Simulation summary

Compound; Space group; System; Method; Average volume per atom [Å³/atom]; experiment
rhombohedral barium cadmium oxide (BaCdO2); #166; -; r²SCAN; 16.6; BaCdO2 (Pnma): volume = 16.86 Å³/atom (diffraction)
tetragonal Li2BF5; #141; -; vdW-DF-cx; 10.4; -
CdZn3TeSe3; Pm; -; AM05; 25.4; -
tetragonal rutile tin dioxide; -; +2.4% uniaxial strain along [100]; optB88-vdW; 12.8; unstrained SnO2 (P42/mnm): volume = 11.91 Å³/atom (diffraction)
PtSe2I6; P-1; -; optB86b-vdW; 35.4; -
3R-tungsten disulfide; -; +0.5% uniaxial strain along [11-20]; r²SCAN+rVV10; 18.1; unstrained WS2 (R3m): volume = 17.74 Å³/atom (diffraction)
monoclinic ZnCdSi2Ge2O10; #5; -; MACE-MPA-0 (machine-learned potential); 11.0; -
marcasite iron ditelluride; -; at 1.5 GPa; r²SCAN; 20.8; FeTe2 (Pnnm) at ambient pressure: volume = 21.44 Å³/atom (diffraction)
trigonal lutetium zirconium nitride (LuZr2N3); #164; -; HSE; 12.3; -
hexagonal titanium vanadium boride (TiVB4); #191; 1 + 1 superlattice; r²SCAN+rVV10; 8.1; -
monoclinic intermetallic CaNi3ZnAl; #10; -; GGA-PBEsol; 14.5; -
tetragonal tin silicide (SnSi7); #121; -1% biaxial strain in the (001) plane; rev-vdW-DF2; 21.6; -
cubic intermetallic ScCu4In; #216; -; OFR2; 14.2; -
cubic intermetallic MgAuAgIn; #216; -; r²SCAN; 18.6; -
tetragonal HfSiS4; #141; -; HSE; 20.6; -
monoclinic intermetallic Pd5Sn; #12; -; HISS; 15.5; -
rhombohedral intermetallic Ag3Al; #166; -; EAM (force field); 16.8; -
monoclinic silver gallium bromide (AgGaBr4); #5; -; PBEsol+D3(BJ); 28.9; -
Ca2PdPtGa4Sn2; Amm2; -; r²SCAN; 21.2; -
monoclinic SrAs3 (strontium triarsenide); #12; -; PET-MAD-S 1.6 (machine-learned potential); 25.5; -
cubic intermetallic ZrIrZnIn; #216; +2% uniaxial strain along [110]; HSE; 17.3; -
Mg3NSb; Pm-3m; -; GGA-PBEsol; 16.3; -
hexagonal intermetallic Al2LaZn3; #191; -; LDA; 17.6; -
tetragonal intermetallic ZnCo3Al2; #123; -; r²SCAN; 11.3; -
tetragonal intermetallic Nb3W2; #139; -; r²SCAN; 17.0; -
tetragonal Ga2AlPSb2; #119; -; HSE; 20.9; -
tetragonal zinc rhodium nickel carbide (ZnRh2NiC); #123; -; r²SCAN; 12.0; -
rhombohedral BSeF; #160; -; PET-MAD-S 1.6+D3(BJ) (machine-learned potential); 15.7; -
infinite-layer SrCuO2; #123; -; PET-OMAD-S (machine-learned potential); 12.9; -
orthorhombic In4S4TeSe; #44; -; r²SCAN; 31.8; -
tetragonal Be2SnGeAs4; #82; -1% biaxial strain in the (001) plane; HSE; 20.6; -
tetragonal YGaO2S; #99; -; r²SCAN; 15.4; -